DFT results

formula	symmetry	case	method	mean atomic volume [Å³ per atom]	measured
Cd2Hg2ZnSe5	I-4m2	-2% uniaxial strain along [001]	N12	27.5	-
Pt₅Cu₇	Cm	-3% isotropic strain within the (001) plane	r2SCAN	13.0	-
CrPd₂Rh	P4/mmm	-	PET-OMat-S (machine-learned potential)	14.3	-
zircon-type ZrSiO₄	-	-1% isotropic strain within the (110) plane	rigid-ion Morse (force field)	10.8	unstrained ZrSiO4 (I41/amd): volume = 10.94 Å³/atom (diffraction)
Ag₂CdS₂	P2₁/c	-	vdW-DF	22.7	-
HfPdNi₂Si₄	Pm	-	PET-OMat-S (machine-learned potential)	14.0	-
ZnGa2S4	P-3m1	-	HSE06+D3	20.6	-
Pb2HgO2Cl2	C2/m	-	r2SCAN+rVV10	21.6	-
Y₂FeMoCSi₂	Cm	-	r2SCAN	16.5	-
W₃Pd₂	I4/mmm	+2% isotropic strain within the (110) plane	HSE06	15.3	-
CrZrTaC₃	Imm2	-	SevenNet-0 (machine-learned potential)	11.2	-
Cd₄MgHgSe₄Te₂	Pmm2	at 1.5 GPa	PBEsol	29.0	-
LiMgPt₃Si	R3m	-	PBEsol	15.5	-
PbGeS₂	P4/mmm	-	GAM	25.7	-
NiO2	P63mc	-	rVV10	10.0	-
LaNiSi	I4₁md	-	PBEsol	19.7	-
CsKGe₂As₂	P3m1	-	PBEsol	28.6	-
Y4CdAuZn2	Pmm2	+1.5% biaxial strain in the (100) plane	PBEsol	23.0	-
Ti2Pt3	Cmcm	+1.6% uniaxial strain along [001]	r2SCAN	15.7	-
Sc₂CuAlO₅	P3m1	-	r2SCAN+rVV10	11.4	-
Mo2Al3	I4/mmm	at 6 GPa	TM	14.6	-
NbMo₂S₄	C2/m	-	r2SCAN	16.8	-
MnP-type molybdenum monoarsenide	-	-	PET-MAD-S 1.6 (machine-learned potential)	16.4	-
HgZn₆Se₇	R3m	-	r2SCAN+SOC	23.6	-
Lu3O4I	P4/mmm	-	PBEsol	16.6	-
H₆SeSBr₂	R3m	+1% isotropic strain within the (0001) plane	MACE-MPA-0+D3(BJ) (machine-learned potential)	17.1	-
VWSi2C4	P3m1	-	r2SCAN-L	11.2	-
MoTlBr₆	Fm-3m	-	r2SCAN	47.4	-
In₃As₂Sb	P-3m1	uniaxial strain ε = -1.2% along [0001]	PET-OMat-S (machine-learned potential)	25.4	-
CdGeP2	Amm2	-	PBEsol	22.7	CdGeP2 (I-42d): volume = 22.15 Å³/atom (diffraction)
Zr₅C₄O	Immm	-	HSE06	12.7	-
LaF₂I	R-3m	-1.5% isotropic strain within the (0001) plane	HSE06+D3	22.0	-